Computed values

Compound, Space group, System, Method, Remark, Result, measured
CoNiSi2, P2_1, -, DFT-PBEsol, -, electronic density of states near the Fermi level (within about 0.2 eV) 0.402 states/eV per atom, -
Hf2WSiO8, R3m, -, DFT-PBEsol, -, volume 25.5 Å3/atom, -
BaSe3, P-42_1m, [100] axis strained uniaxially by -3%, PET-OMat-S (machine-learned potential), -, volume 29.5 Å3/atom, unstrained BaSe3 (P-421m): volume 28.15 Å³/atom (diffraction)
ordered Mg0.25Cd0.5Zn0.25S, Pm, +2.4% biaxial strain parallel to (001), DFT-PBEsol, without LO-TO splitting, ω_max(Γ) 320 cm⁻¹, -
B2NP, P-4m2, -, DFT-PBEsol, without LO-TO splitting, ω_max(Γ) 920 cm⁻¹, -
K3Mo2Cl9, P6_3/mmc, +3.6% biaxial strain parallel to (0001), DFT-PBE, -, relative change in the (0001) interplanar spacing -1.300 %, -
La2Si2O7, Fd-3m, -, DFT-PBEsol, -, volume 11.3 Å3/atom, La2Si2O7 (P-1): volume 13.17 Å³/atom (diffraction)
D022 TiAl3, I4/mmm, -, DFT-PBEsol, -, electronic density of states near the Fermi level (within about 0.2 eV) 0.437 states/eV per atom, -